Calculated properties

half-Heusler titanium nickel stannide was studied in r2SCAN+rVV10, where its atomic volume equals 17.0 Å^3/atom. In experiments on TiNiSn (F-43m), the volume is 17.44 Å³/atom (diffraction).

B2 CaCd (Pm-3m, no. 221) was studied in r²SCAN, where its atomic volume equals 27.8 Å^3/atom.

Al5Pd2Sr (P4mm, no. 99) was studied in r²SCAN, where its atomic volume equals 19.4 Å^3/atom.

Within r2SCAN+rVV10, S6Si2Sn (C2/c, no. 15) is found to have an atomic volume of 23.2 Å^3/atom.

Sb2SnTe3 (P3m1, no. 156) was studied in r2SCAN+rVV10, where its atomic volume equals 32.1 Å^3/atom.

AlInNa2Te4 (I-42m, no. 121) was studied in HSE06, where its atomic volume equals 30.4 Å^3/atom.

Within r²SCAN, AlV2 (Fmmm, no. 69) is found to have an atomic volume of 13.9 Å^3/atom.

cubic AsBaPt was studied in r2SCAN+rVV10, where its atomic volume equals 25.4 Å^3/atom.

Co2MgMn2O8 (Imm2, no. 44) was studied in r2SCAN+U, where its atomic volume equals 10.2 Å^3/atom.

Within r2SCAN+D4, Y2SCl2 (R-3m) is found to have an atomic volume of 24.1 Å^3/atom.

zinc-blende Ge0.5Si0.5 (F-43m, no. 216) was studied in r²SCAN, where its atomic volume equals 21.3 Å^3/atom.

Within r²SCAN, pre-perovskite PbTiO3 (I4/m) is found to have an atomic volume of 14.7 Å^3/atom. When it is measured, the volume is 14.65 Å³/atom (293 K, diffraction).

AgS2 (Pa-3, no. 205) was studied in r²SCAN, where its atomic volume equals 19.8 Å^3/atom.

Within HSE06, Cu2GeHgSSe3 (Cm, no. 8) is found to have an atomic volume of 22.6 Å^3/atom.

Ba3Ir2LiO9 (P63/mmc, no. 194) was studied in r²SCAN, where its atomic volume equals 13.8 Å^3/atom. When Ba3Ir2LiO9 (P63/mmc) is measured, the volume is 13.80 Å³/atom (diffraction).

Within r²SCAN, AuLi4Mg (P6/mmm, no. 191) is found to have an atomic volume of 16.8 Å^3/atom.

Ag2S3SeSiZn (Cm, no. 8) was studied in r2SCAN+rVV10, where its atomic volume equals 21.2 Å^3/atom.

Within HSE06, Sr2CeO4 (distrontium cerium oxide) (Pbam, no. 55) is found to have an atomic volume of 16.2 Å^3/atom.

ordered Cd0.75Zn0.25Te (P-43m, no. 215) was studied in r2SCAN+rVV10, where its atomic volume equals 32.9 Å^3/atom.

Within r²SCAN, B4TaY (P6/mmm, no. 191) (spin polarisation off) is found to have an atomic volume of 10.3 Å^3/atom.

WO(PO4) (Pna21) was studied in r2SCAN+U, where its atomic volume equals 14.0 Å^3/atom. In the lab, WO(PO4) (Pna21) shows a volume of 13.67 Å³/atom (diffraction).

Ba3Ga2O6 (Cmc21) (no spin) was studied in r²SCAN, where its atomic volume equals 16.8 Å^3/atom.

Hf2PdSb3 (P-4m2, no. 115) was studied in r²SCAN, where its atomic volume equals 22.1 Å^3/atom.

Within r²SCAN, MoSi (P213, no. 198) is found to have an atomic volume of 14.3 Å^3/atom.

Within HSE06, La2AgP2O (C2/m) is found to have an atomic volume of 21.1 Å^3/atom.

Within r2SCAN+rVV10, Tb5Te6 (C2/m, no. 12) is found to have an atomic volume of 31.3 Å^3/atom.

Within r2SCAN+D4, Sb8Se3 (R-3m) is found to have an atomic volume of 29.4 Å^3/atom.

Within GGA-PBEsol, BiInSn (Pnma, no. 62) is found to have an atomic volume of 28.6 Å^3/atom.

Ge2Pd5 (C2/c, no. 15) was studied in r²SCAN, where its atomic volume equals 15.4 Å^3/atom.

Bi2In5Te (Cm, no. 8) was studied in r2SCAN+rVV10, where its atomic volume equals 29.1 Å^3/atom.

Within r²SCAN, AuIn3Zr4 (P4/mmm, no. 123) is found to have an atomic volume of 21.3 Å^3/atom.

rock-salt tin monophosphide (Fm-3m, no. 225) was studied in r²SCAN, where its atomic volume equals 21.4 Å^3/atom.